Calculated properties

Calculations on Ta3NbN4O4 in Cm with PBEsol (remark: doubtful) yield a hole effective mass mh* harmonically averaged over directions of 1.077 m0. Calculations on a neutral In vacancy in LiInSnO4 in Pmc21 (28-atom cell, from the pure elements) with LAK (remark: doubtful: it includes the strain energy of another functional's geometry) yield an E_f of 9.78 eV. Calculations on face-centered cubic Ir (111) (8.9 Å thick layer) with LDA yield a N(E) within ~0.2 eV of EF of 1.050 states/eV per atom. With PBEsol, we obtain for Cu_{Mn} in MnNiGa in P63/mmc (1 out of 12) a N(E) within ~0.4 eV of EF of 0.644 states/eV per atom, a spin polarisation of the electronic states near the Fermi level of -25.43 %, a cell spin magnetic moment of 34.6 Bohr magnetons and a largest on-site spin moment of 3.072 Bohr magnetons. Calculations on InGaAsSb in P3m1 with PBEsol (remark: doubtful: it includes the strain energy of another functional's geometry) yield a ΔE_mix vs. P3m1 Ga2AsSb and P3m1 In2AsSb of 61.61 meV/atom. With LDA, we obtain for Ti2Sn2S5Se3 in Pm a N(E) within ~0.4 eV of EF of 0.292 states/eV per atom. With r2SCAN+SOC, we obtain for Ta3Nb4VC2N6 in Cm (remark: doubtful: it includes the strain energy of another functional's geometry) a ΔE_mix vs. Cm Ta3Nb4VN8 and Cm Ta3Nb4VC8 of -21.65 meV/atom. Calculations on BaSnTi2O6 in I4mm with rSCAN (remark: doubtful) yield an electron effective mass m* of 1.12 m0. With r2SCAN, we obtain for an ultrathin sheet of α-PbO in P4/nmm (layer number N = 1) a calculated minimum vertical band gap of 3.091 eV. Experiment gives bulk PbO (P4/nmm) a smallest direct gap of 2.84 eV (300 K, optical absorption). Calculations on N substituting for O (site 5 of 5) in SiO2 in C2 (4.17% N) with PBEsol yield a cell spin magnetic moment of 1 Bohr magnetons and a largest on-site spin moment of 0.500 Bohr magnetons. With PBE, we obtain for WMoN2 in P3m1 a N(E) within ~0.2 eV of EF of 0.678 states/eV per atom. With PBEsol, we obtain for CsCl-type FeRh (110) (10.6 Å thick layer) a magnetization M of 2.12 Bohr magnetons per atom.